DFT results

Task: estimate the DFT-LDA result for trigonal Pb2TeCl2 (space group P-3m1).
Answer: K0 51 GPa

Q: What does r²SCAN give for monoclinic AgTlO2 (silver thallium oxide) (space group C2/m)?
A: The unit-cell parameter a is 5.935 Å, the lattice parameter b is 3.427 Å, the c-axis lattice parameter is 6.699 Å, the D_calc is 8.782 g/cm³, the mean nearest-neighbor separation is 2.123 Å and the mean nearest-neighbour (NN) distance of thallium for a coordination number of 6 is 2.278 Å.

Q: What does r²SCAN give for cubic PtSn intermetallic (space group P2_13)?
A: The formation energy per atom is -0.36 eV/atom.
Experimentally, PtSn (NiAs type, P63/mmc) has a formation enthalpy of -117 kJ/mol (298 K).

Task: estimate the HSE result for rhombohedral Al5Ga2As2Sb5 (space group R3m).
Answer: calculated lowest direct bandgap 0.982 eV

Q: What does PET-OMat-S (machine-learned potential) give for rhombohedral InCdAsTe (space group R3m)?
A: The lowest q = 0 optical phonon frequency ν_opt (minus sign if imaginary) is 29.98 cm⁻¹.

Task: estimate the r²SCAN result for tetragonal FeCuN (iron copper nitride) (space group P4/nmm) (at 8 GPa).
Answer: ΔV/V0 -4.630 %

Q: What does MS-B86bl give for trigonal Ag2TlGaO4 (silver thallium gallium oxide) (space group P-3m1)?
A: The formation energy per atom is -0.64 eV/atom.

Q: What does HSE give for wolframite-type WNiO4 (+1.5% biaxial strain in the (010) plane) (remark: not the ground state)?
A: The maximum first-shell Ni–neighbour separation r_max is 2.091 Å and the strain along the (010) plane normal is -1.326 %.

Q: What does HISS+SOC give for cubic Ba2AuP (barium gold phosphide) (space group Fm-3m) (+0.75% biaxial strain in the (111) plane)?
A: The calculated lowest direct bandgap is 1.396 eV.

Q: What does r²SCAN give for tetragonal Sr2EuCaMg2 intermetallic (space group I4/mmm) (remark: not the ground state)?
A: The total magnetic moment per atom is 1.30 μB per atom.

Task: estimate the rVV10 result for 1T-SnSe2 (space group P-3m1).
Answer: cell volume per atom 27.0 Å3/atom
As measured, it has a volume of 25.74 Å³/atom (diffraction).

Task: estimate the GGA-PBEsol result for In2AsSb (space group Pmm2) (remark: without LO-TO splitting).
Answer: highest Γ-point phonon frequency 212 cm⁻¹

Q: What does r2SCAN+D4 give for Cu2CdO4 (space group I41/amd)?
A: The calculated band gap Eg is 0.77 eV.

Task: estimate the GGA-PBEsol result for tetragonal Ag2AuIn intermetallic (space group P4/mmm).
Answer: formation energy per atom -0.12 eV/atom

Task: estimate the MACE-MPA-0 (machine-learned potential) result for tetragonal Co2CaSiSb (space group I4mm) (-2.4% biaxial strain in the (001) plane).
Answer: E_strain 8.804 meV per atom and ⟨σ∥⟩ (tension positive) -3.568 GPa

Task: estimate the RPA@r2SCAN result for rhombohedral SrBaBr2 (strontium barium bromide) (space group R-3m).
Answer: formation energy per atom -1.75 eV/atom